Simulation summary

Formula & Space group & System & Functional & Remark & Result & observed \\
\hline
Bi$_{3}$SbS$_{6}$ & Cm, No. 8 & - & PET-OMAD-S+D3(BJ) (machine-learned potential) & - & Voigt–Reuss–Hill shear modulus 22.17 GPa; Young's modulus (Voigt–Reuss–Hill average) 56.97 GPa; Γ-point frequency of the computational cell's topmost phonon branch 299.0 1/cm; polycrystalline Poisson's ratio ν (Hill average) 0.285 & - \\
RbAlO$_{2}$ & Pna2$_{1}$, No. 33 & (100) facet, 8.5 Å film & DFT (LDA) & - & electron affinity (EA) 0.98 eV & - \\
NiCu & P-6m2, No. 187 & Co substitutional on Cu ($\mathrm{Co_{Cu}}$), 8.33% Co & DFT (LDA) & - & density of states within about 0.4 eV of the Fermi energy 1.130 states/eV per atom; spin polarization near E$_{F}$ -31.65 %; net spin magnetisation per cell 4.6 μ_B & - \\
rock-salt YSb & Fm-3m & - & WC & - & density of states within about 0.2 eV of the Fermi energy 0.146 states/eV per atom & - \\
HfTi$_{3}$Si$_{2}$Ge$_{2}$ & Pm, No. 6 & - & revTPSS & doubtful: it includes the strain energy of another functional's geometry & heat of formation -0.78 eV atom⁻¹ & - \\
TiNiSi & P4/nmm, No. 129 & (001) facet, 6.2 Å film & DFT-PBE & - & vacuum work function 3.40 eV & - \\
In$_{3}$Ga$_{3}$S$_{3}$Te$_{2}$Se & - & two-dimensional structure & DFT-HSE06 & doubtful & electron affinity (EA) 3.23 eV & - \\
ε-GaSe & - & two-dimensional structure, 1 layer & HSE06@PBE & - & ionization potential 6.28 eV & GaSe (P-6m2): ionisation energy 5.4 eV (ultraviolet photoemission in ultrahigh vacuum) \\
Sn$_{4}$Ge$_{3}$C & P-43m, No. 215 & - & DFT-PBE & - & density of states within about 0.4 eV of the Fermi energy 0.175 states/eV per atom; ΔH$_{mix}$ relative to SnC (F-43m) and SnGe (F-43m) 148.0 meV per atom & - \\
SnSi4C3Ge2 & Cm & Al substituting for Si (site 4 of 4), 1 in 12 & DFT-PBEsol & - & unit-cell parameter a 5.934 Å; cell length b 3.426 Å; c-axis length 15.03 Å; average distance from the dopant site to its nearest neighbor 1.959 Å; relative change in volume per atom -0.149 % & - \\
Al$_{4}$N$_{3}$P & P-43m, No. 215 & - & DFT-HSE06 & - & calculated largest spacing between adjacent energy levels near the Fermi level 0.613 eV; calculated E$_{gap}$ (HOMO-LUMO) 0.613 eV & - \\
YTaBr$_{5}$Cl$_{3}$ & P1, No. 1 & - & PBE+D3(BJ) & - & ΔH$_{mix}$ relative to YTaCl$_{8}$ (P2) and YTaBr$_{8}$ (P2) 3.403 meV per atom & - \\
TaMoTe$_{4}$ & P-6m2, No. 187 & neutral Ta vacancy ($\mathrm{V_{Ta}}$), 24-atom cell & optB88-vdW & - & density of states within about 0.4 eV of the Fermi energy 0.297 states/eV per atom & - \\
MgFeF$_{4}$ & Cmmm, No. 65 & - & WC & - & highest spin magnetic moment among all atomic sites 3.562 μ_B & - \\
wolframite-type InVO$_{4}$ & P2/c, No. 13 & (010) facet, 17.2 Å film & DFT-PBE & - & ionization potential 6.83 eV & - \\
Cd$_{5}$ZnSSe$_{5}$ & Pm, No. 6 & neutral Cd vacancy ($\mathrm{V_{Cd}}$) (site 5 of 5), 24-atom cell & DFT-PBEsol & doubtful: the cell isn't fully relaxed & net spin magnetisation per cell 0.000 μ_B; highest spin magnetic moment among all atomic sites 0.000 μ_B & - \\
InGaP$_{2}$ & Pmn2$_{1}$, No. 31 & (100) facet, 8.0 Å film & HSE06@PBE & - & calculated energy gap 2.40 eV & bulk Ga0.5In0.5P (alloy, F-43m): band gap 1.9 eV (298 K, direct, random alloy (disordered Ga/In)) \\
Cd$_{2}$SeTe & P3m1, No. 156 & (11-20) facet, 9.1 Å film & revPBE & - & electron affinity (EA) 3.98 eV & - \\
MgZn$_{2}$Cd$_{2}$O$_{5}$ & Cm, No. 8 & - & SevenNet-0 (machine-learned potential) & - & K$_{0}$ 109 GPa & - \\
Cu$_{2}$FeSnS$_{4}$ & Fmm2, No. 42 & Bi substitutional on Sn ($\mathrm{Bi_{Sn}}$), 1 in 4 & DFT-PBEsol & doubtful & net spin magnetisation per cell 0.060 μ_B; highest spin magnetic moment among all atomic sites 2.944 μ_B & - \\
Ge$_{2}$STe & Cm, No. 8 & I substitutional on S ($\mathrm{I_{S}}$), under -2% of biaxial strain in the (100) plane ({0001} on the underlying hexagonal axes), 14.3% I & DFT-PBEsol & - & unit-cell parameter a 7.452 Å; cell length b 3.902 Å; c-axis length 6.664 Å; average distance from the dopant site to its 3 nearest neighbors 2.948 Å; relative change in volume per atom 2.833 % & - \\
geikielite (MgTiO$_{3}$) & - & - & WC & - & calculated energy gap 3.55 eV & band gap 3.7 eV (geikielite) \\
In$_{4}$BAs$_{2}$Sb$_{3}$ & Cm, No. 8 & neutral Sb vacancy ($\mathrm{V_{Sb}}$) (next to 4 In), 30-atom cell & DFT-PBEsol & - & mean radial displacement of the defect's first coordination shell (positive outward) -0.551 Å; maximum atomic displacement in the host lattice 0.680 Å & - \\
SnGeH & - & two-dimensional structure & DFT (LDA) & - & calculated energy gap 0.00 eV & - \\